Computed values

According to HSE06@PBE, orthorhombic ZnGeN₂(100) [Pna2₁, no. 33] (5.4 Å thick film) has a theoretical band gap of 2.85 eV. Experimentally, bulk ZnGeN2 (Pna21) has a band gap of 3.2 eV (powder, diffuse reflectance at room temperature).